{"formula": "PbO2", "sg": "Pnma", "case": "+2% uniaxial strain along [010]", "xc": "r2SCAN meta-GGA", "volume [Å³ per atom]": 13, "experimental value": "unstrained PbO2 (P42/mnm): volume = 13.87 Å³/atom (diffraction)"}
{"formula": "AlNaSiSe4", "sg": "I-4", "xc": "rSCAN", "volume [Å³ per atom]": 27}
{"formula": "ordered In0.625Ga0.375As0.625Sb0.375", "sg": "R3m", "xc": "CHGNet 0.3.0+D3(BJ) (machine-learned potential)", "remark": "doubtful: it relaxed to a cell whose proportions differ from the given one's by over 8%", "volume [Å³ per atom]": 28}
{"formula": "W4ZrSe10", "sg": "P-3m1", "xc": "GFN1-xTB (tight binding)", "volume [Å³ per atom]": 19}
{"formula": "YSc2AlN4", "sg": "C2/m", "case": "+1% biaxial strain in the (010) plane", "xc": "MACE-MPA-0 (machine-learned potential)", "volume [Å³ per atom]": 12}
{"formula": "AuBaP", "sg": "P-6m2", "xc": "DFT-LDA", "volume [Å³ per atom]": 24}
{"formula": "CdLi2SiS2Se2", "sg": "Cc", "xc": "DFT (PBEsol)", "volume [Å³ per atom]": 22}
{"formula": "cubic perovskite BaNbO3", "sg": "Pm-3m", "xc": "SCAN+rVV10", "volume [Å³ per atom]": 14, "experimental value": "volume = 13.18 Å³/atom (diffraction)"}
{"formula": "Al6Pd2Ni2Ca", "sg": "Amm2", "xc": "r2SCAN meta-GGA", "volume [Å³ per atom]": 16}
{"formula": "YSc2S3", "sg": "P-3m1", "xc": "r2SCAN meta-GGA", "volume [Å³ per atom]": 19}
{"formula": "C8H6N2O2Te4", "sg": "P-1", "case": "pressure: 8 GPa", "xc": "r2SCAN+D3(BJ)", "volume [Å³ per atom]": 11}
{"formula": "VLuAsO", "sg": "Pmma", "xc": "r2SCAN meta-GGA", "volume [Å³ per atom]": 18}
{"formula": "ordered W0.5Mo0.5Pt", "sg": "Cmmm", "xc": "BLYP", "volume [Å³ per atom]": 16}
{"formula": "PtPd5", "sg": "P-62m", "xc": "r2SCAN meta-GGA", "volume [Å³ per atom]": 15}
{"formula": "HgZn2Cd2STe4", "sg": "P1", "xc": "DFT (PBEsol)", "volume [Å³ per atom]": 29}
{"formula": "Tl3AgNa2S6", "sg": "C2/m", "case": "(001) biaxial strain, ε = +2.25%", "xc": "SCAN+rVV10", "volume [Å³ per atom]": 22}
{"formula": "CuBa2F6", "sg": "I4/mmm", "xc": "r2SCAN meta-GGA", "volume [Å³ per atom]": 15, "experimental value": "CuBa2F6 (Cmce): volume = 15.09 Å³/atom (diffraction)"}
{"formula": "MoV11", "sg": "Immm", "case": "+1.5% strain applied along the [010] axis", "xc": "SevenNet-l3i5 (machine-learned potential)", "volume [Å³ per atom]": 14}
{"formula": "IrO2", "sg": "Pa-3", "xc": "PET-MAD-S 1.6 (machine-learned potential)", "volume [Å³ per atom]": 10, "experimental value": "IrO2 (P42/mnm): volume = 10.68 Å³/atom (diffraction)"}
{"formula": "TiCoPtAl", "sg": "F-43m", "xc": "MACE-MPA-0 (machine-learned potential)", "volume [Å³ per atom]": 14}
{"formula": "CdAg2GeSe3Te", "sg": "Cm", "xc": "MACE-MPA-0 (machine-learned potential)", "volume [Å³ per atom]": 29}
{"formula": "Cd2Zn5Te7", "sg": "R3m", "case": "+0.5% biaxial strain in the (0001) plane", "xc": "bond-order (force field)", "volume [Å³ per atom]": 29}
{"formula": "LaMg2Y", "sg": "Fm-3m", "xc": "r2SCAN meta-GGA", "volume [Å³ per atom]": 30}
{"formula": "NiVSi", "sg": "P-62m", "xc": "DFT (PBEsol)", "remark": "not the ground state", "volume [Å³ per atom]": 12}